First-principles data

* VNi (space group P4/nmm), (001) surface, 10.8 Å film: MEAM (force field) surface energy σ 2.56 J m-2
* MnKRbF$_6$ (space group F$\bar{4}$3m): HSE06 hybrid DFT computed E$_g$ 5.85 eV
* Zr4ZnGa (space group P4/mcc), neutral Zr vacancy, 24-atom cell, from the pure elements: r2SCAN meta-GGA ΔE$_f$ 3.33 eV
* ZrTiSb2 (space group P21): DFT (PBEsol) mean density of states in a window of roughly ±0.2 eV centred on E$_F$ 0.491 states/eV per atom, Voigt–Reuss–Hill shear modulus 63.48 GPa, Young's modulus (Voigt–Reuss–Hill average) 160.7 GPa, Voigt-Reuss-Hill Poisson ratio ν$_{VRH}$ 0.266, speed of sound (longitudinal, polycrystalline) 5.090 km s⁻¹, polycrystalline transverse sound velocity 2.874 km s⁻¹
* As2Se3 (space group Pnma): HSE06+D3 calculated density 5.210 g/cm^3, nearest-neighbor distance averaged over all atoms 2.411 angstrom, lattice parameter a 11.87 angstrom, b 3.690 angstrom, cell length c 11.26 angstrom, average bond length from As to its 3 closest atoms 2.499 angstrom; vs expt.: As2Se3 (amorphous): density = 4.55 g/cm³
* InMn (space group P4/mmm): SevenNet-0 (machine-learned potential) compression modulus 81 GPa
* Al$_2$Nb$_2$Ti$_3$ (space group R$\bar{3}$m): rev-vdW-DF2 (remark: doubtful: it includes the strain energy of another functional's geometry) heat of formation -0.22 eV/atom
* GaPt$_6$Ti (space group P4/mmm): WC mean density of states in a window of roughly ±0.4 eV centred on E$_F$ 0.499 states/eV per atom
* Ag$_2$Mg$_4$CaSr (space group Pmm2): r2SCAN meta-GGA (remark: doubtful: the cell and its end members may not have kept one structure) ΔH$_{mix}$ relative to SrCaAg$_6$ (Pmm2) and SrCaMg$_6$ (Pmm2) -71.27 meV atom⁻¹
* MgWRh2 (space group P4/mmm): DFT (PBEsol) heat of formation -0.32 eV/atom
* UOS (space group P4/nmm), (100) surface, 5.6 Å film: DFT (PBEsol) highest spin magnetic moment among all atomic sites 1.817 μB
* FeSi$_2$ (space group Fm$\bar{3}$m), (110) surface, 3.8 Å thick film: TM electron work function 4.72 eV; vs expt.: FeSi2 (Cmce): work function = 4.7 eV (film, ultraviolet photoelectron spectroscopy)
* Sn$_4$Au$_3$CuSr$_2$ (space group P1): r2SCAN meta-GGA average volume per atom 24.7 Å^3/atom
* Fe$_4$Mo (space group I4/m), (110) surface, 9.0 Å thick film: r2SCAN meta-GGA (remark: doubtful) mean density of states in a window of roughly ±0.2 eV centred on E$_F$ 0.632 states/eV per atom, electron spin polarization in an energy window around E$_F$ -17.49 %, highest spin magnetic moment among all atomic sites 2.906 μB
* WV (space group Fd$\bar{3}$m), (110) surface, 8.7 Å thick film: AM05 (remark: doubtful: it includes the strain energy of another functional's geometry) surface energy σ 3.37 J m-2
* HfGeO$_4$ (space group I4$_1$/a), substitutional W on the Ge site, sublattice concentration 1/4: HISS (remark: doubtful) computed maximum bandgap in the neighbourhood of the Fermi energy 3.300 eV
* ZnFe$_4$Ti (space group F$\bar{4}$3m), substitutional Mg on the Zn site, sublattice concentration 1/4: r2SCAN+rVV10 (remark: doubtful: it includes the strain energy of another functional's geometry) substitution energy E$_{sub}$ 0.17 eV
* AgNiO2 (space group C2/m), (100) surface, 15.6 Å film: r2SCAN meta-GGA highest spin magnetic moment among all atomic sites 0.827 μB
* K2ZnF4 (space group I4/mmm), neutral Zn vacancy, 35-atom cell, from the pure elements: DFT (PBEsol) ΔE$_f$ 7.17 eV
* Co$_2$WTi$_3$ (space group P4/mmm), (110) surface, 8.6 Å thick film: HSE06 hybrid DFT mean density of states in a window of roughly ±0.2 eV centred on E$_F$ 0.562 states/eV per atom
* Ga$_6$P$_4$AsSb (space group Pm), substitutional Si on the As site, sublattice concentration 1/4: r2SCAN+D4 substitution energy E$_{sub}$ 1.26 eV
* AuPd$_4$Nb$_5$ (space group P4/mmm), (101) surface, 11.1 Å thick film: DFT-LDA mean density of states in a window of roughly ±0.2 eV centred on E$_F$ 0.952 states/eV per atom
* SnIr (space group P$\bar{3}$m1): r2SCAN+rVV10 mean density of states in a window of roughly ±0.4 eV centred on E$_F$ 0.378 states/eV per atom
* RhScAs (space group Pnma), (001) surface, 15.0 Å thick film: r2SCAN meta-GGA mean density of states in a window of roughly ±0.2 eV centred on E$_F$ 0.718 states/eV per atom